Calculations on MgHg₅S₂Te₄ (space group P3m1, no. 156) (at 6 GPa) with revM06 yield an atomic volume of 28.6 Å^3/atom.

Calculations on InGa₂AlSbP₃ (space group Pm, no. 6) with hybrid DFT (HSE06) yield a calculated VBM–CBM gap of 1.08 eV.

With r2SCAN+rVV10, we obtain for ThCr2Si2-type SrCo₂Si₂ a density of states within about 0.2 eV of the Fermi energy of 0.341 states/eV per atom.

With vdW-DF-C09, we obtain for C (space group R3̄m, no. 166) (+3.6% uniaxial strain along [0001]) an atomic volume of 9.0 Å^3/atom. Measurements on unstrained C (Fd-3m) find a volume of 5.67 Å³/atom (diffraction).

Calculations on PtNiSi (space group P4/nmm, no. 129) with DFT (PBEsol) yield a formation energy from the elements of -0.71 eV per atom.

Calculations on Sb₄O₄SeS (space group Pm, no. 6) with r2SCAN+D4 yield a formation energy from the elements of -0.94 eV per atom.

Calculations on Pd2Ag2Al (space group I4/mmm) (+4.5% shear strain between [100] and [001]) with EAM (force field) yield a wavenumber of the lowest-lying optical phonon at the Brillouin zone centre (negative if imaginary) of 58.57 1/cm.

Calculations on SrZn2SnSi (space group I4mm) (on the lattice of SrZn2GaSi) with hybrid DFT (HSE06) yield a calculated VBM–CBM gap of 0.00 eV.

With DFT (PBEsol), we obtain for SiGeN₂O (space group P1, no. 1) (+1.5% biaxial strain in the (001) plane, other dimensions held) a wavenumber of the lowest-lying optical phonon at the Brillouin zone centre (negative if imaginary) of 142.1 1/cm.

With r2SCAN+rVV10, we obtain for YScIn₂N₄ (space group C2/m, no. 12) (-2.4% biaxial strain in the (001) plane) a total energy per atom referenced to zero strain of 17.53 meV/atom and a ⟨σ_∥⟩ (tension positive) of -9.665 GPa.

With DFT (PBEsol), we obtain for tetragonal BaO₂ (space group I4/mmm, no. 139) (-3% biaxial strain in the (110) plane) a wavenumber of the lowest-lying optical phonon at the Brillouin zone centre (negative if imaginary) of 124.8 1/cm.

Calculations on Cu₂MnGeS₄ (space group I4̄, no. 82) with HISS yield a net spin moment of 0.00 μB per atom.

With r2SCAN+D3(BJ), we obtain for InGaAl₄Te₆ (space group Cm, no. 8) a ρ_calc of 4.546 g/cm3, an average nearest-neighbor distance of 2.604 Å, an a of 18.22 Å, a length of lattice vector b of 4.114 Å, a cell parameter along the c axis of 10.72 Å and a lattice angle β of the conventional cell of 105.9 degrees.

With DFT (PBEsol), we obtain for BaSbAsO₆ (space group P312, no. 149) an isotropic shear modulus μ (Hill approximation) of 46.60 GPa, a Hill-averaged Young's modulus of 121.5 GPa, a second-order elastic constant C11 of 222.0 GPa, a second-order elastic constant C12 of 100.2 GPa and a second-order elastic constant C13 of 52.91 GPa.

With DFT (r2SCAN), we obtain for ordered Sn₀.₅Ge₀.₅ (space group F4̄3m, no. 216) (+3% biaxial strain in the (001) plane) a density of states within about 0.2 eV of the Fermi energy of 0.030 states/eV per atom, a total energy per atom referenced to zero strain of 14.29 meV/atom and a ⟨σ_∥⟩ (tension positive) of 2.525 GPa.

With DFT (r2SCAN), we obtain for CuTi₂SbP₂ (space group Pmm2, no. 25) an atomic volume of 16.1 Å^3/atom.